First-principles data

At the vdW-DF-C09 level, the point defect Sb_S (next to 1 Cr and 2 In) in a sheet of InCrS3 (site fraction 1/12) (remark: doubtful: the moment doesn't fit the electron count, so bands are partly filled on this k-mesh) shows a net μ_spin per cell of 12.33 μ_B and a maximum local spin moment of 3.165 μ_B. In experiments on YbMnSb2 (orthorhombic Pnma), the ordered moment is 3.17 μB (single crystal, for Mn, single-crystal neutron diffraction). According to r2SCAN, tetragonal YbMnSb2 (P4/nmm, tetragonal) has a maximum local spin moment of 4.044 μ_B. According to PET-OMat-S (machine-learned potential), tetragonal Fe8Ir (I4/mmm, tetragonal) (remark: without LO-TO splitting) has a highest Γ-point phonon frequency of 316 cm⁻¹. According to vdW-DF3-opt1, tetragonal TaNb4Mn5 (P4/mmm, tetragonal) has a DOS within ~0.2 eV of E_F of 0.324 states/eV per atom. According to r2SCAN+SOC, the point defect Bi_Ge (next to 1 Ge, 2 Ir and 1 Rh) in orthorhombic Ca2IrRhGe4 (Amm2, orthorhombic) (site fraction 1/16) has an energy of substitution of 0.81 eV. At the HSE06 level, ScNbPt2Sn2 (Pmn21) shows a theoretical lowest direct bandgap of 1.200 eV and a harmonic mean of the directional hole effective masses of 0.730 mₑ. At the PBEsol level, monoclinic Cs2Cd2OSe2 (C2/m, monoclinic) shows a K_0 of 25 GPa. According to r2SCAN+rVV10, a (100)-oriented orthorhombic BaCoO3 surface (Cmcm, orthorhombic) (t_film = 8.5 Å) has a workfunction of 4.83 eV. At the r2SCAN level, the (11-20) surface of CdSnO3 (R3c) (8.3 Å film) shows an ionization energy of 6.74 eV. At the LDA level, a (100)-oriented tetragonal CaCu9Cd2 surface (P4/mbm, tetragonal) (t_film = 4.1 Å) shows a DOS within ~0.2 eV of E_F of 0.435 states/eV per atom. At the PBEsol level, a (001)-oriented CaGeO3 perovskite surface (Pnma, orthorhombic) (t_film = 10.5 Å) shows a CBM depth below vacuum of 4.46 eV. At the r2SCAN level, the point defect W_Nb in tetragonal NbPt6In (P4/mmm, tetragonal) (site fraction 1/4) shows a DOS within ~0.4 eV of E_F of 0.469 states/eV per atom. According to r2SCAN+rVV10, a neutral Ti-on-Mo antisite in Ti3Mo2Al (P4/mmm) (24-atom cell) has a DOS within ~0.4 eV of E_F of 0.933 states/eV per atom. At the MS1 level, monoclinic MgZrSi2O7 (C2, monoclinic) shows a theoretical largest gap near E_F of 5.088 eV and a theoretical ε(lowest unoccupied) − ε(highest occupied) of 5.088 eV. At the r2SCAN level, monoclinic SnPb2Cd2S5 (Cm, monoclinic) (remark: doubtful: the cell and its end members may not have kept one structure) shows a mixing enthalpy with respect to C2/m Pb3Cd2S5 and C2/m Sn3Cd2S5 of -1.873 meV atom⁻¹. According to vdW-DF-cx, the point defect Ge_In (site 2 of 3) in triclinic ZnIn3AsSe4 (P1, triclinic) (site fraction 1/12) (remark: doubtful: the moment doesn't fit the electron count, so bands are partly filled on this k-mesh) has a net μ_spin per cell of 0.868 μ_B and a maximum local spin moment of 0.146 μ_B. At the HSE06 level, the point defect V_Sn^0 in hexagonal Zr5BSn3 (P63/mcm, hexagonal) (36-atom simulation cell, with respect to the elemental phases) (remark: doubtful: it includes the strain energy of another functional's geometry) shows an energy of formation of 3.90 eV. According to rMS-RPBEl, a (001)-oriented orthorhombic Pt2Cu surface (Cmcm, orthorhombic) (t_film = 7.7 Å) has a workfunction of 5.17 eV. According to vdW-DF2, a (10-10)-oriented trigonal Ag3ZnAl6 surface (P-3m1, trigonal) (t_film = 10.2 Å) has a DOS within ~0.2 eV of E_F of 0.344 states/eV per atom. Measurements on NiCr2S4 (C2/m) find an ordered moment of 1.57 μB (for Cr, 1.8 K, powder neutron diffraction). According to r2SCAN-L, tetragonal NiCr2S4 (I41/amd, tetragonal) (remark: doubtful) has a DOS within ~0.4 eV of E_F of 0.479 states/eV per atom, a spin polarization around the Fermi energy of 70.52 % and a maximum local spin moment of 2.666 μ_B. According to r2SCAN+SOC, the point defect V_Ti^0 (site 1 of 4) in monoclinic Ti5Mo3C2N2 (C2, monoclinic) (36-atom host supercell) has a DOS within ~0.4 eV of E_F of 0.506 states/eV per atom. According to PBEsol, Pt substituting for Ag in TbAgCu4 (F-43m) (1 in 4) has a spin polarization around the Fermi energy of -68.87 %, a net μ_spin per cell of 24.01 μ_B and a maximum local spin moment of 5.949 μ_B. At the r2SCAN level, Fe substituting for Co in Co2In3 (P-3m1) (1 in 12) (remark: doubtful: the cells may differ in a second way, such as a distortion that only some of them made, so their differences needn't come from the stated change) shows an energy of substitution of -0.51 eV. According to HSE06, tetragonal Ag3PSe4 (I-42m, tetragonal) has a mean atomic volume of 25.5 Å^3/atom.